DFT results

According to HSE06+D3(BJ), a sheet of Ti2Sn3Se10 in C2/m (1 layer) has a calculated band-gap energy of 0.00 eV. At the r²SCAN+rVV10 level, the (100) surface of RuNi4Al5 in C2/m (5.9 Å film) shows a N(E) within ~0.2 eV of EF of 0.435 states/eV per atom. According to PBEsol, a (11-20) film of gadolinium copper oxide (GdCuO2) (about 7 Å thick (on the ordered crystal's own axes), with La for the outermost Gd) has a mean nearest-neighbour (NN) spacing of 1.894 Å, a height difference Δz between the highest and lowest atoms of 5.349 Å and a separation between a replacement atom and the closest atom in the rest of the thin film of 2.243 Å. At the r²SCAN+SOC level, a neutral germanium vacancy (site 1 of 5) in monoclinic zirconium aluminum germanide (Zr4AlGe7) in C2 (48-atom cell) shows a N(E) within ~0.4 eV of EF of 0.280 states/eV per atom. At the GW (G0W0@r²SCAN) level, an iridium-on-titanium substitution in lithium niobate-type magnesium titanium trioxide (25% Ir) shows a calculated energy gap between occupied and unoccupied states of 0.935 eV. At the LDA level, Fe3Si in Fm-3m shows a N(E) within ~0.4 eV of EF of 1.034 states/eV per atom, a degree of spin polarisation around EF of 26.75 % and a maximum local spin moment of 2.340 μ_B. In the lab, it shows an ordered moment of 2.4 μB (for Fe). According to HSE06, a neutral scandium-on-ruthenium antisite defect (site 2 of 3) in orthorhombic scandium ruthenium germanide (Sc6Ru5Ge) in Immm (24-atom cell) has a N(E) within ~0.4 eV of EF of 0.342 states/eV per atom. According to SCAN+rVV10, a neutral platinum-on-rhodium antisite defect in trigonal intermetallic Mg3RhPt2In3 in P31m (54-atom cell) has a N(E) within ~0.4 eV of EF of 0.410 states/eV per atom.